Calculated properties

hexagonal MnTe, -3% biaxial strain in (0001), no Poisson relaxation
functional: HSE
largest single-site spin moment (m_max): 4.346 Bohr magnetons
lab value: unstrained MnTe (NiAs type, P63/mmc): ordered moment = 5 μB (for Mn)

GaSbSe2Te (R3m)
functional: PBE+D3(BJ)
ρ_calc: 6.242 g/cm3
⟨dNN⟩: 2.736 Å
a: 3.972 Å
c lattice constant: 27.87 Å
mean bond length between the Ga site and its 6 nearest neighbours: 2.768 Å

GaAlAsSb (P3m1), -1.5% biaxial strain in (0001), no Poisson relaxation
functional: GGA-PBE
⟨dNN⟩: 2.528 Å
shortest Sb–X distance (X in the first shell): 2.614 Å
largest Sb–ligand distance in the first coordination shell: 2.673 Å

ScCu3Se3 (R-3)
functional: PBE0
computed energy band gap: 2.40 eV

La2BiAlO6 (P-6m2)
functional: GGA-PBE
mean atomic volume: 16.1 A^3/atom

ordered Ta0.5Nb0.5N (Imm2)
functional: GGA-PBE
conduction-band effective mass: 0.47 mₑ

Mo
functional: DFT-LDA
K0: 295 GPa
lab value: bulk modulus = 261 GPa (fiber)

α-BiFeO3, -1.6% [0001] uniaxial strain
functional: GGA-PBE
remark: not the ground state
mean atomic volume: 12.2 A^3/atom
lab value: unstrained BiFeO3 (R3c): volume = 12.48 Å³/atom (diffraction)